Calculations on ordered Sn₀.₅Si₀.₅O₂ (space group Pmma, orthorhombic) with SCAN yield a mean electron effective mass of 0.54 electron masses.
With DFT-PBEsol, we obtain for Ta₃MoO₈ (space group Immm, orthorhombic) (at 20 GPa) a density of states within about 0.4 eV of the Fermi level of 0.379 states/eV per atom and a spin polarisation near the Fermi level of -4.36 %.
With HSE06@PBE, we obtain for a 2D slab of MoSeTe (+2% biaxial strain in its plane) (remark: doubtful) an electron affinity of 4.0 eV.
Calculations on CuIn₄ (space group I4/mmm, tetragonal) with r2SCAN+rVV10 yield a density of states within about 0.2 eV of the Fermi level of 0.421 states/eV per atom.
With LAK, we obtain for HfZrTi2O8 (space group C2/m) (+1% biaxial strain in the (100) plane, other dimensions held) a hole mass (harmonic mean over directions) of 2.002 m_e.
With SevenNet-l3i5 (machine-learned potential), we obtain for Nd2CuO4 (space group I4/mmm) a volume of 14 Å³ per atom. As measured, it has a volume of 13.45 Å³/atom (20 K, diffraction).
Calculations on Ge₂Bi₄Se₃Te₅ (space group R3m, rhombohedral) with optB88-vdW yield a formation energy of -0.1 eV per atom.
With DFT-PBEsol, we obtain for In2AlP2Sb (space group P3m1) (remark: doubtful: it includes the strain energy of another functional's geometry) a formation energy of -0.2 eV per atom.
With DFT-r2SCAN, we obtain for Pb₂SnTiO₆ (space group P4mm, tetragonal) a mean electron effective mass of 0.55 electron masses.
Calculations on Pb2CGe (space group Pmn21) with MACE-MPA-0 (machine-learned potential) yield a volume of 24 Å³ per atom.
With RPBE, we obtain for a 2D slab of SbNbSe₄ a density of states within about 0.2 eV of the Fermi level of 0.220 states/eV per atom.
Calculations on TaNbW₂Mo₂ (space group Amm2, orthorhombic) with DFT-PBEsol yield a lattice constant a of 3.175 Å, a lattice constant b of 4.521 Å, a lattice constant c of 13.46 Å, a density of 14.32 g/cm³, a mean distance to the nearest neighbour of 2.715 Å and a shortest distance from Mo to its first shell of neighbours of 2.692 Å.